Calculated properties

HSE06@PBE run on trigonal InGaSeTe [P3m1, #156], two-dimensional crystal, 3-layer-thick film finished: calculated E_gap = 0.93 eV
HSE06@PBE run on monoclinic YNbO4 (yttrium niobate) [P21, #4], (100) surface, d_slab = 10.2 Å finished: calculated E_gap = 4.66 eV [measured: bulk YNbO4 (C2/c): optical gap 4.1 eV (absorbance spectrum)]
PBE run on MoC, (11-20) film, about 7 Å thick finished: calculated E_gap = 0.00 eV
HSE06 run on rhombohedral Pb2SSe(11-20) [R-3m, #166], d_slab = 4.2 Å finished: calculated E_gap = 2.30 eV [measured: bulk PbS0.5Se0.5 (alloy, Fm-3m): band gap 0.33 eV (300 K)]
PBEsol run on tetragonal ZrGeO4 (zirconium germanate) [I-4m2, #119], (100) surface, d_slab = 3.9 Å finished: calculated E_gap = 3.14 eV
HSE06 run on monoclinic SnGeTe2 [Cm, #8] finished: calculated E_gap = 0.45 eV
PBEsol run on orthorhombic PtPdGeSi(100) [Pmn21, #31], d_slab = 7.1 Å finished: calculated E_gap = 0.00 eV
PBEsol run on orthorhombic CoNi2Si6(100) [Immm, #71], d_slab = 5.7 Å finished: calculated E_gap = 0.00 eV
r2SCAN+rVV10 run on hexagonal titanium diboride finished: calculated E_gap = 0.00 eV [measured: band gap 0 eV (a metal, no gap)]
r²SCAN run on monoclinic AlGaAs2 [Cm, #8] finished: calculated E_gap = 1.66 eV
HSEsol run on triclinic YScGeSiO7 [P1, #1] finished: calculated E_gap = 6.31 eV
r2SCAN+rVV10 run on hexagonal CoAg2Sn2(11-20) [P-6m2, #187], d_slab = 8.8 Å finished: calculated E_gap = 0.00 eV
optB88-vdW run on rhombohedral CoOs5 [R32, #155] finished: calculated E_gap = 0.00 eV
PBEsol+D3 run on cubic indium phosphide(110) [F-43m, #216], d_slab = 8.4 Å finished: calculated E_gap = 1.31 eV [measured: bulk InP (cubic (-43m), F-43m): band gap 1.35 eV]
HSEsol run on monoclinic HfSnS4 [P2/m, #10], two-dimensional crystal, 1-layer-thick film finished: calculated E_gap = 1.11 eV
PBE run on 2H-zinc selenide(11-20), d_slab = 10.1 Å finished: calculated E_gap = 1.92 eV [measured: bulk ZnSe (wurtzite, P63mc): band gap 2.8 eV (0 K, direct)]